Computed values

| Formula | Symmetry | System | Theory | Remark | Result | expt. |
|---|---|---|---|---|---|---|
| trigonal Cd5HgS2Se4 | P3, #143 | - | DFT-r2SCAN | - | ΔEf -0.69 eV atom⁻¹ | - |
| monoclinic MgV2O6 | C2/m, #12 | neutral Ne interstitial (Ne_{i}), calculated in a cell of 54 atoms | DFT-r2SCAN | - | displacement d_max of the most displaced host atom 0.060 Å | - |
| orthorhombic CdGeAsP | I2_12_12_1, #24 | - | WC | doubtful: it includes the strain energy of another functional's geometry | mixing energy relative to CdGeP2 and CdGeAs2 in the I-42d structure 5.931 meV atom⁻¹ | - |
| monoclinic CoPtNi3Al3 | Pm, #6 | neutral Ni vacancy (V_{Ni}) (site 1 of 3), calculated in a cell of 24 atoms | DFT-PBEsol | - | electronic density of states near the Fermi level (within about 0.4 eV) 0.620 states/eV per atom | - |
| vacancy-ordered double perovskite Cs2ZrCl6 | - | neutral Zr self-interstitial (Zr_{i}), 36-atom simulation cell, with respect to the elemental phases | DFT-PBEsol | - | ΔEf 2.18 eV | - |
| InSnBi | P3m1 | - | DFT-PBEsol | - | calculated band gap 0.00 eV | - |
| orthorhombic WAg(001) surface | Cmme, #67 | 9.3 Å slab | DFT-PBEsol | - | work function φ 4.75 eV | - |
| cubic MnRh2In | Fm-3m, #225 | substitutional Pb on the In site (Pb_{In}), substitution level 1/8 | PET-OMat-S (machine-learned potential) | not the ground state | energy of substitution 0.85 eV | - |
| trigonal ordered Ge0.25Si0.75 | P3m1, #156 | substitutional B on the Si site (B_{Si}) (site 3 of 6), substitution level 1/24 | DFT-HSE06 | doubtful: it includes the strain energy of another functional's geometry | energy of substitution 1.11 eV | - |
| In3AlN3P | Cm | (010) surface, 7.1 Å film | DFT-HSE06 | - | E_vac − E_CBM 3.78 eV | - |
| monoclinic ordered Cs0.5Rb1.5CdPb | Pm, #6 | - | DFT-HSE06 | - | calculated band gap 0.36 eV | - |
| cubic Ta2Co6B | Fm-3m, #225 | substitutional N on the B site (N_{B}), substitution level 1/4 | DFT-PBEsol | - | energy of substitution 0.51 eV | - |
| monoclinic ordered GaTe0.125Se0.375S0.5 | Pm, #6 | - | HSE06+D3(BJ) | - | calculated width of the largest electronic gap close to EF 1.852 eV; calculated electronic gap between occupied and empty levels 1.852 eV | - |
| tetragonal Zr4MoGa3 | I4/mcm, #140 | - | r2SCAN+SOC | - | electronic density of states near the Fermi level (within about 0.4 eV) 0.866 states/eV per atom | - |
| Sn7Ge2Si7 | P2 | neutral Sn-on-Ge antisite, 32-atom cell, from the pure elements | DFT (LDA) | - | ΔEf 0.05 eV | - |
| trigonal Mg4BC | P3m1, #156 | - | DFT-PBEsol | - | electronic density of states near the Fermi level (within about 0.4 eV) 0.285 states/eV per atom; VRH shear modulus G 43.82 GPa; Hill Young's modulus EH 109.8 GPa; highest Gamma-point phonon wavenumber of the calculated cell 907.6 1/cm; isotropic Poisson ratio (VRH) 0.253; polycrystalline longitudinal elastic wave velocity vl 7.671 km/s | - |
| Ga2Al3N5 | C2/m | (010) surface, 8.2 Å film | HSEsol | - | calculated direct gap Eg,dir 3.387 eV | Ga2Al3N5 (alloy, P63mc): band gap = 5.0 eV (film, 10 K, band-edge photoluminescence peak) |
| tetragonal TaRuAu(110) surface | I4mm, #107 | 7.0 Å slab | PET-OMAD-S (machine-learned potential) | - | surface energy γ 1.93 J/m² | - |
| AuBi | - | (10-10) film, about 12 Å thick, with Pb for the outermost Bi | DFT-HSE06 | - | calculated band gap 0.00 eV | - |
| Mg3YCu8 | P1 | neutral Mg vacancy (next to 12 Cu, 1 Mg and 3 Y), 36-atom cell | DFT-HSE06 | - | electronic density of states near the Fermi level (within about 0.4 eV) 0.381 states/eV per atom | - |
| orthorhombic Pd5Ag2Au2Sn3 | Imm2, #44 | - | DFT-r2SCAN | - | mean atomic volume 17.3 Å³/atom | - |
| rhombohedral ordered Zr0.5Ti0.5As | R3m, #160 | - | DFT-PBEsol | - | electronic density of states near the Fermi level (within about 0.4 eV) 0.383 states/eV per atom | - |
| rhombohedral TbTlSe2(11-20) surface | R-3m, #166 | 4.1 Å slab | DFT-PBEsol | - | electronic density of states near the Fermi level (within about 0.2 eV) 1.823 states/eV per atom; spin polarization P close to the Fermi level -100 %; largest local magnetic moment (spin contribution) 5.860 μ_B | - |
| tetragonal Au5Cu4 | I4/mmm, #139 | - | DFT-HSE06 | - | calculated band gap 0.00 eV | - |